Computed values

CaSb₄Te₇ [P-3m1] / HSE06+D3 / magnetic moment: 0.0 μB/atom
AlPd₂Sr(010) surface [Pnma] / DFT-r2SCAN / surface energy: 0.9 J/m2
GeSc₆Te₅(131) surface [C2/m] / r²SCAN+rVV10 / work function: 3.5 eV
NbO₄Sr₂ [I4/mmm] / r²SCAN+rVV10 / largest atomic moment: 0.31 μB / magnetisation: 0.00 T / size of the spin polarisation at Fermi level: 0.00 % / lead of parallel spins over the best other order: -8 meV per magnetic atom
I₄NbOTl [C2], carriers: holes / DFT-HSE06 / hole mass in HSE06, in the lightest direction: 0.28 mₑ / hole mass in HSE06, in the heaviest direction: 0.99 mₑ / assured density-of-states mass of the holes in HSE06: 0.55 mₑ / complexity factor of the holes in HSE06: 1.1 / assured complexity factor of the holes in HSE06: 1.1 / least vertical distance from the holes' band to the next, near its edge, in HSE06: 0.31 eV
C11b Al₂Fe(001) surface / DFT-r2SCAN / work function: 3.3 eV
InRh₂Te [P2₁/c] / DFT-r2SCAN / volume: 19 Å³/atom
BiSbSe₃ [R3m] / the study of doping limits (r²SCAN+rVV10, against HSE06's band edges) / p-type doping limit above the valence-band top: -0.30 eV / n-type doping limit below the conduction-band bottom: -0.04 eV
Ni₃Zn₄ [P6₃/m] / DFT-r2SCAN / formation energy: -0.2 eV/atom
Tm4Rh7Ge6 [Im-3m], (100) surface / DFT-r2SCAN / surface energy: 1.9 J/m2
Al₁₅As₄CrSb₁₂ [R3m] / HSEsol / formation energy: -0.3 eV/atom
Ba2MnTeO6 [Fm-3m] / DFT-HSE06 / largest atomic moment: 4.25 μB / magnetisation: 0.00 T / lead of parallel spins over the best other order: -23 meV per magnetic atom [lab value: ordered moment = 4.34 μB (for Mn, 2.1 K, neutron powder diffraction)]
LiMgPd₂ [Fm-3m] / DFT-r2SCAN / formation energy: -0.6 eV/atom
LiSnTe2 [C2/c], (24-1) surface / DFT-r2SCAN / surface energy: 0.2 J/m2
CuPt5S8 [F-43m], (111) surface / DFT-PBEsol / surface energy: 0.7 J/m2
Gd₂O₄Sr [Pnma] / r²SCAN, Reuss's bound at 300 K / Reuss bulk modulus at 300 K by r2SCAN: 102.2 GPa
EuPr₅(010) surface [Cmmm] / DFT-r2SCAN / adsorption energy of whole H2 in r2SCAN: -0.30 eV
CdNa₂S₂ [P3m1] / DD-RSH-CAM with spin-orbit coupling / calculated excess of the least direct gap over the band gap by DD-RSH-CAM: 0.00 eV
MnFe4Si3 [Cmcm] / DFT-r2SCAN / magnetic moment: 0.0 μB/atom [lab value: MnFe4Si3 (alloy, P63/mcm): saturation moment per atom = 0.9523 μB (20 K, vibrating-sample magnetometry)]
AgMg₂Sc [F-43m] / DFT-r2SCAN / density: 4.17 g/cm³ / energy above competing phases: 8 meV/atom / cohesive energy: 2.72 eV/atom / states at Fermi level: 0.52 per eV per atom
O₅PbSn₃(021) surface [P2₁] / DFT-r2SCAN (remark: may be polar) / surface energy: 0.1 J/m2
O₁₃P₂Te₄ [P2₁/c] / r²SCAN+rVV10 / shear modulus: 29 GPa / Young's modulus: 74 GPa
GePd₄Sb [Pnma] / DFT-r2SCAN / magnetic moment: 0.0 μB/atom
Be₂MgTe₃ [Cmc2₁] / an optimally tuned hybrid (PBE-based, with a spin-orbit correction) / calculated excess of the least direct gap over the band gap, by the optimally tuned hybrid: 0.22 eV
B₂CoFe [P2₁/m] / DFT-r2SCAN / largest atomic moment: 1.88 μB / magnetisation: 0.00 T / size of the spin polarisation at Fermi level: 0.00 % / lead of parallel spins over the best other order: -46 meV per magnetic atom
MnP-type zirconium monotelluride [Pnma] / DFT-r2SCAN / volume: 25 Å³/atom [lab value: volume = 24.20 Å³/atom (293 K, diffraction)]
PdSeO₃ (palladium(II) selenite) [P2₁/m] / DFT-HSE06 / calculated band gap: 2.8 eV [lab value: PdSeO3 (P21/m): optical gap = 2.71 eV (nanostructure, 2 layers, UV-vis absorption)]
Li3InNb8O22 [P1] / r²SCANh / calculated band gap: 1.9 eV
Hf₂Ni₂Pd [I4/mmm], slab: large / DFT-r2SCAN (remark: +3.10 eV on another face) / adsorption energy of H less that of S by r2SCAN: 2.26 eV
GeNi₂Zr [Pnma], slab: large / DFT-r2SCAN / adsorption energy of H2O by r2SCAN: -1.17 eV / adsorption energy of NH3 by r2SCAN: -1.31 eV / adsorption energy of H2O less that of NH3 by r2SCAN: 0.14 eV
LiAlTe₂ (lithium aluminum ditelluride) [I-42d], (101) surface / HSE06, as a correction to r²SCAN+rVV10 (remark: from the mean of two faces 0.9 eV apart; about 0.3 eV more on a face of like energy) / ionisation energy by HSE06: 5.85 eV / electron affinity by HSE06: 2.77 eV
Ni5Zn2Sb [I4/mmm] / DFT-r2SCAN / volume: 12 Å³/atom